{"compound": "Be5CdTe6", "space_group": "P31m", "method": "r²SCAN", "ε(0)": 9}
{"compound": "MgS", "space_group": "R3m", "method": "SG4", "ε(0)": 7, "expt.": "MgS (rock salt, Fm-3m): static permittivity 11"}
{"compound": "YVO4", "space_group": "I41/amd", "system": "-3% biaxial strain in the (001) plane", "method": "r²SCAN", "ε(0)": 11, "expt.": "unstrained YVO4 (I41/amd): static permittivity 11.03 (polycrystal, microwave TE01δ resonator)"}
{"compound": "Na7O6Sb", "space_group": "R3", "method": "PBEsol", "ε(0)": 9}
{"compound": "PtRb2S2", "space_group": "Immm", "method": "PBEsol", "ε(0)": 9}
{"compound": "InNbO4", "space_group": "C2/m", "method": "r²SCAN", "ε(0)": 19}
{"compound": "AgSr2Br5", "space_group": "C2/c", "method": "r²SCAN", "ε(0)": 10}
{"compound": "BaO6Sr2Zn3", "space_group": "C2", "system": "at 6 GPa", "method": "PBEsol", "ε(0)": 14}